First-principles data

compound; symmetry; case; method; theoretical E_g [eV]; experiment
Ga2InNAs2; Imm2; -; r2SCAN+SOC; 0.00; -
CaGeS2; Pm; in the CaGeSe2 lattice; DD-PBE0; 1.40; -
Ni2Al3; I4/mmm; -; AM05+SOC; 0.00; -
CrB-type NiB; -; shear strain of +6.75% between the [100] and [010] directions; HSEsol; 0.00; unstrained NiB (Cmcm): band gap = 0 eV (metallic, no gap)
Ba3CaSe4; Cmmm; -; DFT-HSE06; 2.79; -
Zn2SnSiO6; R3; -; DFT-r2SCAN; 2.85; -
VCoSi; F-43m; biaxially strained by +2.4% in the (001) plane, cell otherwise fixed; TASK; 0.82; -
MgBeZnSe3; P3m1; shear strain of +1.2% between the [1-100] and [0001] directions; DFT-HSE06; 3.21; -
ScPdSi; Pnma; -; DFT (LDA); 0.00; band gap = 0 eV (a metal, no gap)
K2Al2Se3S; P1; -; WC; 2.85; -
KRbCa2AsSb; P4mm; -; MGGAC; 2.39; -
AlBN2; Cm; -; r2SCAN+rVV10; 3.52; -